Calculated properties

Sr2MgZnN [P4/mmm] was studied in PBEsol, where its volume equals 23 Å³ per atom.

RbKNb2O6 [Amm2] (m/n superlattice, m = 2, n = 2) was studied in HSE06, where its volume equals 13 Å³ per atom.

Experiment gives BaSi2 (P6/mmm) a volume of 26.87 Å³/atom (diffraction). BaSi2 [P6/mmm] was studied in LDA, where its volume equals 24 Å³ per atom.

Within PBEsol, V4MnCrAl2 [Pmmm] (m/n superlattice, m = 2, n = 2) is found to have a volume of 13 Å³ per atom.

Within r²SCAN, Sc2HfZrN4 [P4/mmm] (2 + 2 superlattice) is found to have a volume of 12 Å³ per atom.

MgLa2CN [Cmme] (m/n superlattice, m = 2, n = 2) was studied in PET-OMAD-S (machine-learned potential), where its volume equals 20 Å³ per atom.

Within PBEsol, Hf2Al [Cmcm] is found to have a volume of 19 Å³ per atom.

Within PBEsol, MgCd2Al [Cmcm] is found to have a volume of 20 Å³ per atom.

Measurements on IrGe (Pnma) find a volume of 15.37 Å³/atom (diffraction). Within r²SCAN+SOC, IrGe [Pnma] is found to have a volume of 16 Å³ per atom.

Within r²SCAN, In3Ga3P4As2 [C222] (m/n superlattice, m = 1, n = 1) is found to have a volume of 24 Å³ per atom.

ordered NdIn0.5Al0.5 [P4/mmm] was studied in PBEsol+U, where its volume equals 29 Å³ per atom.

Zr2Ta2SeSTe6 [P3m1] (m/n superlattice, m = 2, n = 2) was studied in rev-vdW-DF2, where its volume equals 27 Å³ per atom.

YZrCoNiAl [Pmm2] (m/n superlattice, m = 2, n = 2) was studied in PET-OMat-S (machine-learned potential), where its volume equals 17 Å³ per atom.

Within r²SCAN, LaYTa2O8 [P2] (1 + 1 superlattice) is found to have a volume of 13 Å³ per atom.

BaSrCaSnO [Pmmm] (3 + 3 superlattice) was studied in PBEsol, where its volume equals 27 Å³ per atom.

Within r²SCAN, Rb2CuAuC4 [P4/mmm] (m/n superlattice, m = 3, n = 3) is found to have a volume of 26 Å³ per atom.